Simulation summary

1. HgAlO2 in R-3m: revPBE near-Fermi-level density of states (DOS, window half-width ≈ 0.2 eV) 0.372 states/eV per atom, average Fermi velocity 3.614 10⁵ m/s
2. In4C2Sn in R3m: rev-vdW-DF2 near-Fermi-level density of states (DOS, window half-width ≈ 0.2 eV) 0.299 states/eV per atom
3. D023 MnPd3: WC near-Fermi-level density of states (DOS, window half-width ≈ 0.2 eV) 0.896 states/eV per atom, spin polarization ratio near the Fermi energy -0.47 %, highest spin magnetic moment among all atomic sites 4.021 μB [lab value: ordered moment 4 μB (powder, for Mn, neutron diffraction)]
4. Ta6AgAl in Pm-3, cubic: LDA near-Fermi-level density of states (DOS, window half-width ≈ 0.2 eV) 1.383 states/eV per atom
5. Cu4Ag2GaSn in Amm2: r2SCAN near-Fermi-level density of states (DOS, window half-width ≈ 0.2 eV) 0.253 states/eV per atom
6. B2 CoAl in Pm-3m: r2SCAN near-Fermi-level density of states (DOS, window half-width ≈ 0.2 eV) 0.379 states/eV per atom, average Fermi velocity 3.442 10⁵ m/s
7. B2 WMo in Pm-3m: PBEsol near-Fermi-level density of states (DOS, window half-width ≈ 0.2 eV) 0.517 states/eV per atom, average Fermi velocity 6.494 10⁵ m/s
8. Hf5MoC4 in P-3m1, trigonal, under 8 GPa pressure: PBE near-Fermi-level density of states (DOS, window half-width ≈ 0.2 eV) 0.371 states/eV per atom